When TiAgF6 [P-1] (+1.5% (001) biaxial strain, out-of-plane dimension fixed) is calculated with DFT-HSE06, the magnetic moment is 0.12 Bohr magnetons per atom. We ran DFT-r2SCAN on Ca2RuPtO6 [C2/m] and found that its magnetic moment is 0.20 Bohr magnetons per atom. We ran rVV10 on WVS3Se [P3m1] and found that its magnetic moment is 0.14 Bohr magnetons per atom. We ran r2SCAN+rVV10 on CsNaMoCl6 [P312] (+2.4% (0001) biaxial strain, out-of-plane dimension fixed) and found that its magnetic moment is 0.22 Bohr magnetons per atom. We ran HSEsol on γ′-Co4N (remark: doubtful: the cells may be in different spin or electronic states, so their differences needn't come from the stated change) and found that its magnetic moment is 1.42 Bohr magnetons per atom. When Mn3HgTe4 [P1] ([010] axis strained uniaxially by +1.5%) is calculated with DFT-r2SCAN, the magnetic moment is 0.00 Bohr magnetons per atom. We ran PBEsol+SOC on L12 MnPt3 [Pm-3m] (-0.8% biaxial strain in the (110) plane) and found that its magnetic moment is 1.03 Bohr magnetons per atom. As measured, MnPt3 (Pm-3m) has a net moment of 1.01 μB/atom (give or take 0.08, on a bulk sample). When MnIr5 [Cmmm] is calculated with WC, the magnetic moment is 0.33 Bohr magnetons per atom. When Sc4IrAu [P4/mmm] (at the lattice parameters of Ti4IrAu) is calculated with DFT-r2SCAN (remark: doubtful: a missing or small moment may come from starting with too little spin, or none), the magnetic moment is 0.00 Bohr magnetons per atom. We ran PBEsol+SOC on MnFe2Co3Si6 [C2/m] and found that its magnetic moment is 0.12 Bohr magnetons per atom. When CoIrF6 [R-3] (at a pressure of 3 GPa) is calculated with DFT-r2SCAN, the magnetic moment is 0.50 Bohr magnetons per atom. We ran PBEsol+SOC on Cu2MoBr6 [R-3] ((0001) in-plane biaxial strain of -2.4%) and found that its magnetic moment is 0.22 Bohr magnetons per atom. We ran DFT (LDA) on MnHgCl2 [C2/m] ((010) in-plane biaxial strain of +0.8%) and found that its magnetic moment is 0.00 Bohr magnetons per atom. When Ba2LaRuO6 [R-3] ((0001) in-plane biaxial strain of -0.75%) is calculated with r2SCAN+rVV10 (remark: not the ground state), the magnetic moment is 0.30 Bohr magnetons per atom. We ran DFT-HSE06 on MnS [Cmc21] and found that its magnetic moment is 0.00 Bohr magnetons per atom. When FeN2 [Pnnm] (at the lattice parameters of RuN2) is calculated with DFT (LDA), the magnetic moment is 0.16 Bohr magnetons per atom.